How well do first-principles methods describe GdNiSn (Pnma)?

Volume. Calculations give 20.62 Å³/atom with DFT (r2SCAN), 20.99 Å³/atom with PBE+U and 20.99 Å³/atom with DFT (PBE). Measurements give 20.76 Å³/atom (diffraction).